{"formula": "sodium holmium tetrafluoride", "sg": "I4₁/a", "experimental value": "NaHoF4 (alloy, P-6): formation enthalpy = -2308 kJ/mol, or -3.987 eV/atom (298 K, oxide melt solution calorimetry)", "xc": "r2SCAN0", "formation energy [eV per atom]": -4.12}